Task: estimate the HSE06 hybrid DFT result for GaAl2BAs4 in Amm2.
Answer: theoretical direct gap Eg,dir 1.112 eV

Q: What does HSE06 hybrid DFT give for Cs3Li3Sb2 in #166?
A: The theoretical direct gap Eg,dir is 2.013 eV.

Q: What does r2SCAN meta-GGA give for KZrF5 in #71 (-1% (001) biaxial strain)?
A: The theoretical direct gap Eg,dir is 6.790 eV.

Task: estimate the DFT (PBEsol) result for Ag2CdGeSe2S2 in P1.
Answer: theoretical direct gap Eg,dir 0.368 eV

Task: estimate the DFT (PBEsol) result for Ag2H6As2IBr in #6.
Answer: theoretical direct gap Eg,dir 1.928 eV

Q: What does non-SCC DFTB (tight binding) give for wurtzite boron nitride (+1% (11-20) biaxial strain)?
A: The theoretical direct gap Eg,dir is 8.527 eV.
In the lab, BN (hexagonal (h-BN), P63/mmc) shows a smallest direct gap of 6.45 eV (film, doped, 300 K, photocurrent excitation spectroscopy).

Task: estimate the HSE06 hybrid DFT result for SrThBr6 in R-3 (+1% biaxial strain in the (0001) plane).
Answer: theoretical direct gap Eg,dir 5.557 eV

Task: estimate the HSE06+D3(BJ) result for Hf2PtSe6 in #164.
Answer: theoretical direct gap Eg,dir 1.465 eV

Q: What does PBEsol+D3(BJ) give for bismuth telluride in #167?
A: The theoretical direct gap Eg,dir is 0.606 eV.
When Bi2Te3 (R-3m) is measured, the smallest direct gap is 0.18 eV.

Task: estimate the DD-RSH-CAM result for B3 magnesium selenide.
Answer: theoretical direct gap Eg,dir 4.283 eV
Measurements on it find a band gap of 4.05 eV (zinc blende, 300 K).

Task: estimate the mBJ result for Al3AsSb2 in #25.
Answer: theoretical direct gap Eg,dir 1.319 eV

Task: estimate the r2SCAN+rVV10 result for Ge2MgSe2Te in Immm.
Answer: theoretical direct gap Eg,dir 1.018 eV